When NaPF6 in Fm-3m (+3% biaxial strain in the (001) plane) is calculated with HSE06@PBE, the calculated lowest direct bandgap is 9.616 eV.

When antifluorite Li2S (biaxially strained by +1.5% in the (110) plane) is calculated with HSE06@PBE, the calculated bandgap energy is 4.3 eV.

We ran PET-OMAD-S (machine-learned potential) on Al5ZrTaTi in #123 and found that its C44 is 83.77 GPa, its Hill-averaged Poisson ratio is 0.249, its speed of sound (longitudinal, polycrystalline) is 5.885 km s⁻¹, its aggregate shear-wave velocity VS is 3.404 km s⁻¹ and its elastic Debye temperature θD is 441.4 K.

When hexagonal-diamond Ge in #194 is calculated with PBEsol, the bulk modulus B0 is 66 GPa. As measured, Ge (4-coordinated, Fd-3m) has a bulk modulus of 75 GPa.

We ran PBE on rock-salt ZnO in Fm-3m and found that its formation energy is -1.3 eV/atom. When ZnO (zincite, P63mc) is measured, the formation enthalpy is -348.3 kJ/mol (298 K).

We ran r2SCAN on MoB in #63 (fixed NbB cell) (remark: without LO-TO splitting) and found that its highest-frequency Γ mode without LO–TO splitting is 596 cm-1.

When ZnNaSb in #129 is calculated with PBE, the density of electronic states g(E) within roughly 0.2 eV on either side of the Fermi level is 0.101 states/eV per atom.

We ran B3LYP on AlGa2N3 in #156 (biaxially strained by +1% in the (0001) plane) and found that its calculated lowest direct bandgap is 4.014 eV. Experimentally, AlGa2N3 (alloy, P63mc) has a band gap of 4.09 eV (film, photoluminescence peak).